Calculated properties

We ran r2SCAN+rVV10 on NbOClF in C2, #5 and found that its calculated Kane energy of the transition across the least direct gap is 0.01 eV.
When KTiIO6 in P312 is calculated with r2SCAN+rVV10, the net moment is 0.00 μB per atom.
When GaNaK₂P₂ in Ibam, #72 is calculated with r2SCAN+rVV10, the calculated least direct gap is 1.92 eV.
When LuBa₂KSi₂O₈ in C2/c, #15 is calculated with r2SCAN, at 300 K with vibrations, the volume at 300 K with vibrations by r2SCAN is 15.37 Å³ per atom.
When Sn₂Zr₅Sc in I4/mmm, #139 is calculated with PBEsol, Reuss's bound at 300 K, the Reuss bulk modulus at 300 K by PBEsol is 99.8 GPa.
When Na2ThTi3O9 in P21/c is calculated with r²SCAN, the static permittivity is 269.4.
We ran r²SCAN on V₂BiSmO₈ in Pmma, #51 (spin-paired calculation) and found that its energy of formation is -2.70 eV per atom.
When Sn₂SbSF₅ in Pm, #6 is calculated with r²SCAN, the calculated Kane energy of the transition across the least direct gap is 0.76 eV.
When 4Hb-TaSe₂ is calculated with r²SCAN (remark: the magnetic order is undecided), the net moment is 0.10 μB per atom.
When NbAlPbSrO₆ in P4₂/mmc, #131 is calculated with r²SCAN, the volume is 11.9 Å³ per atom.
Measurements on TiSrO3 (Pm-3m) find an electronic permittivity of 6.2 (from n squared). We ran r2SCAN with independent particles and HSE06's gap on cubic perovskite TiSrO₃ and found that its electronic permittivity by independent particles is 4.96, its Abbe number is 18.4, its spread of the onset of absorption between polarisations is 0.00 eV, its limiting solar efficiency of a film 500 nm thick is 0.4 % and its absorption coefficient at 589 nm is 0.00 per μm.
We ran a learned potential, quasi-harmonic to first order, on a structure that the potential relaxed and DFT didn't on Al₂Ru₃La₅ in I2₁3, #199 and found that its mean linear thermal expansion at 300 K by a learned potential is 9.2 10⁻⁶/K, its mean linear thermal expansion from 300 to 1000 K by a learned potential is 9.4 10⁻⁶/K, its mean Grüneisen parameter at 300 K by a learned potential is 1.26, its thermal pressure coefficient at 300 K by a learned potential is 2.05 MPa/K, its thermal expansion along a at 300 K by a learned potential is 9.2 10⁻⁶/K and its thermal expansion along b at 300 K by a learned potential is 9.2 10⁻⁶/K.
We ran HSE06 on AlBeRe₃Si₄ in I4mm, #107 and found that its energy of formation is -0.54 eV per atom.
When MoZnCa₂N₄ in I-4, #82 is calculated with r²SCAN, the net moment is 0.00 μB per atom.
When LiSbS₂ in Pna2₁, #33 is calculated with r2SCAN+rVV10, the mean electron mass is 0.39 electron masses.
We ran r²SCAN on CsAu3Zn4 in P4/mmm and found that its energy of formation is -0.17 eV per atom.
We ran HSE06 on TiLaNaO₄ in P4/nmm, #129 and found that its calculated least direct gap is 4.37 eV, its density is 4.93 g/cm³ and its energy above competing phases is 16 meV/atom.
As measured, TaLaO4 (P21/c) has a highest zone-centre phonon of 832 cm⁻¹ (polycrystal, 97.5% dense, infrared reflectivity fit). We ran r²SCAN on orthorhombic TaLaO₄ and found that its highest vibration at Γ, without the longitudinal shift is 828 cm⁻¹, its strongest Raman line between 120 and 400 cm⁻¹ is 384 cm⁻¹, its scattering efficiency of the strongest Raman line between 120 and 400 cm⁻¹ is 130.1 10⁻⁹ per cm and steradian, its scattering efficiency of all the Raman lines between 120 and 400 cm⁻¹, longitudinal ones aside is 644.2 10⁻⁹ per cm and steradian and its share of the strongest Raman line between 120 and 400 cm⁻¹ in the spectrum's area is 12 %.
When ordered K₀.₅Na₀.₅Bi in P4/mmm, #123 is calculated with r2SCAN+rVV10, the lowest plasma frequency of any direction is 1.94 eV, the highest plasma frequency of any direction is 8.06 eV, the root-mean-square Fermi velocity is 12.31 10⁵ m/s, the resistivity times mean free path is 15.3 10⁻¹⁶ Ω m², the resistivity times mean free path, along the best axis is 10.9 10⁻¹⁶ Ω m² and the resistivity times mean free path, along the worst axis is 74.0 10⁻¹⁶ Ω m².
When AgTlTe in Pnma, #62 is calculated with r2SCAN, of the electrons alone, the birefringence is 0.333 and the refractive index is 3.915.
We ran Boltzmann equation in r2SCAN on Li2ZrF6 in C2/c (temperature: 300) and found that its mean lattice thermal conductivity in r2SCAN at 300 K is 2.21 W/(m K), its lattice thermal conductivity in its worst direction at 300 K by the Boltzmann equation in r2SCAN is 1.95 W/(m K), its ratio of the best direction's lattice thermal conductivity to the worst's at 300 K by the Boltzmann equation in r2SCAN is 1.38, its mean width of the phonons, as a share of their frequency, in r2SCAN at 300 K is 6.2 % and its share of the lattice thermal conductivity that is tunnelling between modes at 300 K by the Boltzmann equation in r2SCAN is 35 %.
We ran r2SCAN, of the electrons alone, at long wavelengths on PbBOF3 in P21 and found that its refractive index is 1.767 and its birefringence is 0.029.
We ran r2SCAN+rVV10 on TlSbS₂ in P2₁/m, #11 and found that its net moment is 0.00 μB per atom.
When MgTeO₄ in P2₁/c, #14 is calculated with r²SCAN, the density-of-states mass of the electrons is 0.449 mₑ, the electron mass in the lightest direction is 0.40 mₑ, the electron mass in the heaviest direction is 0.567 mₑ, the electrons' distance to the next band at their edge is 3.27 eV, the density-of-states mass of the holes is 1.954 mₑ and the hole mass in the lightest direction is 1.636 mₑ.
We ran HSE06 on WSCl₄ in I4, #79 and found that its calculated band gap is 2.89 eV.
We ran r²SCAN on La₂Si₂O₇ in C2/m, #12 (remark: the crystal is unstable) and found that its energy given off in reacting with ice is 0.07 eV per molecule.
When TiNa₅N₃ in P-62m, #189 is calculated with r²SCAN, the largest atomic moment is 0.06 μB, the magnetisation is 0.00 T, the size of the spin polarisation at Fermi level is 78 % and the lead of parallel spins over the best other order is 6 meV per magnetic atom.
When Pd₃Ca₂Ge₄ in Cmce, #64 is calculated with r²SCAN, the net moment is 0.00 μB per atom.
We ran strained cells' stresses (r2SCAN) on TiZr₂Pb₃O₉ in P3m1, #156 and found that its longitudinal modulus, as AMSET was given it is 177 GPa.
When InS₂H in Pmn2₁, #31 is calculated with PBEsol, the calculated band gap is 1.26 eV.
When AlB2-type LuB₂ is calculated with r²SCAN, the net moment is 0.00 μB per atom.
When InBaSbO in Pmn2₁, #31 is calculated with r²SCAN, the mean electron mass is 0.26 electron masses.